Computed values

Rb2TiO3 (space group Cmce) / HSE06 / calculated least direct gap 5.68 eV
Sr3Sb2O8 (space group R-3m) / HSE06 / calculated least direct gap 4.52 eV
ZnIn2O4 (space group P4122) / HSE06 / calculated least direct gap 2.33 eV / calculated band gap with spin-orbit coupling 2.33 eV
Ca2CdP2 (space group Cmc21) / HSE06 / calculated least direct gap 2.05 eV; vs expt.: optical gap 1.98 eV (at an unstated temperature, by optical measurements)
SrO3 (space group Aea2) / HSE06 / calculated least direct gap 4.46 eV
α-GaPO4 (space group P3121) / HSE06 / calculated least direct gap 6.77 eV; vs expt.: band gap 7.1 eV
double perovskite lanthanum nickel manganite (space group P21/c) / HSE06 / calculated least direct gap 3.56 eV / density 6.99 g/cm³ / energy above competing phases -54 meV/atom
Au2NiGeO4 (space group P2/m) / r2SCAN+U / calculated least direct gap 0.32 eV